DFT results

Formula	Space group	System	Functional	Calculated smallest valence-to-conduction band gap at the same k-point [eV]	measured
Hf2ZrSiO8	P2	-	PBE+U	3.697	-
GaAl2As3	P3m1	-	DFT (LDA)	1.135	-
Bi2Te3 (bismuth telluride)	R-3m	+1.5% biaxial strain in the (0001) plane	optB86b-vdW	0.145	unstrained Bi2Te3 (R-3m): smallest direct gap = 0.18 eV
In4GaAlN6	P3m1	-	hybrid DFT (HSE06)	1.307	-
Cs2Al2SO3	R-3m	-	DFT (PBE)	3.553	-
Sr2ZrTiO6	Pmm2	at 8 GPa	hybrid DFT (HSE06)	4.179	-
ordered Ge0.5Si0.5O2	P2_1/c	-	DFT (PBEsol)	2.608	-
wurtzite CdS	P63mc	-	hybrid DFT (HSE06)	1.865	band gap = 2.5 eV (wurtzite, bulk)
SrHfCO	R3m	-2.4% biaxial strain in the (0001) plane	HSE06@PBE	1.573	-
cubic perovskite lead metastannate	-	-	HSEsol	4.067	PbSnO3 (Fd-3m): band gap = 2.8 eV (powder, UV-vis diffuse reflectance)
Sc2GaAlO6	P-6m2	at 8 GPa	hybrid DFT (HSE06)	5.692	-
cubic LAO	Pm-3m	at 3 GPa	hybrid DFT (HSE06)	5.093	LaAlO3 (R-3c) at ambient pressure: band gap = 5.6 eV (single crystal, optical measurement)
ordered Zr0.75Ti0.25O2	Amm2	-	optB88-vdW	2.826	-
YGaAl4N6	Cm	+4.5% biaxial strain in the (100) plane	HSE06@PBE	3.731	-
ordered Ga0.5Al1.5O3	R-3	on the lattice of InAl3O6	HSE06@PBE	5.530	Ga0.5Al1.5O3 (alloy, R-3c): band gap = 7.88 eV (film, XPS energy-loss onset)
Li2TaNbO6	I4mm	-	GW (G0W0 from PBE)	3.580	-
YGaO3	C2/m	-	TPSS	3.599	-
ordered In0.5Al0.5N	P3m1	-	hybrid DFT (HSE06)	1.240	In0.5Al0.5N (alloy, wurtzite, P63mc): optical gap = 2.56 eV (film, sputtered on sapphire, degenerate n-type 10^20-10^21 cm-3, Burstein-Moss shifted)
SrSc2HfO6	P4/mmm	-	GW (G0W0 from PBE)	2.709	-
In2GaAlN4	P3m1	+0.5% biaxial strain in the (0001) plane	DFT (PBE)	0.524	-
Pb3HfTi2O9	Cmmm	at 2 GPa	DFT (LDA)	1.990	-
CO2	P6322	-	HSE06@PBE	8.065	-
InGaAlN3	P3m1	-	DFT (PBEsol)	0.734	-
ordered Cd0.25Mg0.75O	P-4m2	-	PBEsol+U	1.681	-
In2TeSe	-	sheet	DFT (LDA)	1.054	-
Li2VNbO6	R3	on the lattice of Li2TaNbO6	HSEsol	4.036	-
1T-hafnium diselenide	P-3m1	+2.25% shear strain between [11-20] and [0001]	B3PW91	2.548	unstrained HfSe2 (1T, P-3m1): smallest direct gap = 2.02 eV (reflectivity)
CdPbSSe	R3m	+1.5% biaxial strain in the (11-20) plane, other dimensions held	PBE0@PBE	1.931	-
Mg2SnSe2Te	P3m1	at 1.5 GPa	DFT (r2SCAN)	1.507	-
Pb5S3Se2	R-3m	+4.5% biaxial strain in the (0001) plane	hybrid DFT (HSE06)	0.788	-
wurtzite Si0.5Ge0.5	P6_3mc	-	HSE06@PBE	1.042	-
HfSi2O6	C222	+2% uniaxial strain along [010]	HSE06@PBE	6.832	-